compound	space group	system	measured	functional	remark	result
LiAu2As2	I4/mmm, tetragonal	-	-	DFT-r2SCAN	-	volume 21 Å3/atom
γ-TiCu	P4/nmm, tetragonal	10 GPa	-	PW91	-	DOS within ~0.2 eV of EF 0.564 states/eV per atom; mean Fermi speed 4.062 10⁵ m/s
VNbO4	P-4m2, tetragonal	-	-	DFT-PBE	-	volume 10 Å3/atom
RbLi2Sb	Fm-3m, cubic	-	-	DFT-PBEsol	-	E_form -0.5 eV/atom
HfZrW3Ti3Si8	Pmm2, orthorhombic	-	-	DFT-PBE	-	longest Zr–X distance (X = first-shell neighbor) 3.136 Å
NaHNb2O6	R3	-	-	SevenNet-0 (machine-learned potential)	-	E_form -2.1 eV/atom
MoWS4	P-6m2, hexagonal	-	-	DFT-PBEsol	doubtful: it includes the strain energy of another functional's geometry	E_form -1.0 eV/atom
α-Sr2CrO4	I4/mmm, tetragonal	-	-	vdW-DF	not the ground state	magnetic moment per atom 0.0 μ_B/atom
indium monoselenide (InSe)	Pnnm, orthorhombic	-	InSe (R3m): formation enthalpy = -118 kJ/mol (powder, 298 K, standard enthalpy from Barin's thermochemical tables)	WC	doubtful: it includes the strain energy of another functional's geometry	E_form -0.4 eV/atom
Cd2HgTe3	C222, orthorhombic	ε_biax = +3% in the (001) plane	-	PET-OMAD-S (machine-learned potential)	-	E_strain 6.367 meV/atom; average in-plane stress (tensile positive) 0.980 GPa
GeTiO3	Pm-3m, cubic	-	-	vdW-DF-cx	-	volume 11 Å3/atom
PtNiSi2	Pmc21, orthorhombic	ε_biax = -1% in the (010) plane	-	PET-OMat-S (machine-learned potential)	-	E_strain 2.181 meV/atom; average in-plane stress (tensile positive) -2.643 GPa
Ti	P6/mmm	-	shear modulus = 60 GPa (polycrystal, resonant ultrasound), Young's modulus = 152 GPa (polycrystal, resonant ultrasound); Ti (P63/mmc): Poisson's ratio = 0.321 (isotropic), longitudinal speed of sound = 6100 m/s (typical value)	DFT-PBE	-	DOS within ~0.2 eV of EF 0.950 states/eV per atom; mean Fermi speed 2.336 10⁵ m/s; G_VRH 64.06 GPa; Young's modulus E in the Hill approximation 162.8 GPa; Poisson's ratio from the Hill-averaged bulk and shear moduli 0.271; polycrystalline P-wave velocity 6.640 km/s
Cu3Au-type TaIr3	-	-	-	DFT-r2SCAN	without LO-TO splitting	top zone-centre optical mode 179 cm-1
half-Heusler hafnium nickel tin	-	-1.5% uniaxial deformation along [111]	-	DFT-PBE	-	E_strain 2.571 meV/atom; σ_uniaxial (tensile > 0) -2.847 GPa
BaPbZr2O6	Pmm2, orthorhombic	-0.5% uniaxial deformation along [001]	-	DFT-PBEsol	-	lattice parameter a 4.153 Å; length of lattice vector b 5.892 Å; cell length c 5.901 Å; crystal density 7.164 g/cm³; average nearest-neighbor distance 2.161 Å; shortest bond length from Zr to its first coordination sphere 2.003 Å